Computed values

Crystal, Symmetry, Case, Theory, Remark, Result, experiment
Mo₃VGe₄Si₄, #44, +1.2% biaxial strain in the (001) plane, PBE, -, distance from silicon to the furthest atom in its first coordination sphere 2.761 angstrom; strain along the (001) plane normal -0.511 %, -
AlB7As8, P-6m2, -, rev-vdW-DF2, -, theoretical direct band gap 0.562 eV, -
aluminium niobate (AlNbO₄), #115, -, PBE, doubtful, orientationally averaged effective hole mass (harmonic average) 1.054 mₑ, -
CrKNa₂F₆, #225, -, PBEsol, -, mean atomic volume 16 Å³ per atom, -
tin(IV) sulfide (SnS₂), -, "ultrathin sheet, +1% uniaxial strain along a shortest lattice vector", r²SCAN+D3(BJ), -, valence band maximum below the vacuum level 7.1 eV, -
Mg₄S₂SeTe, #156, -3% biaxial strain in the (0001) plane, PBE, -, theoretical direct band gap 1.090 eV, -
strontium disulfide (SrS₂), #140, -, LDA+SOC, -, theoretical band gap 1.1 eV, "SrS2 (C2/c): band gap 2.47 eV (nanostructure, diffuse reflectance)"
SnGe, #13, -, PW91, -, theoretical band gap 0.0 eV, -